With GGA-PBE, we obtain for PdTe₂ [P3̄m1] (+3.6% equibiaxial strain in (0001)) a theoretical energy band gap of 0.00 eV. In experiments on unstrained PdTe2 (P-3m1), the band gap is 0 eV (a metal, no gap).

With HSE06@PBE, we obtain for LaSiGeTaO₈ [I4̄m2] (-1.5% equibiaxial strain in (100)) a theoretical energy band gap of 5.04 eV.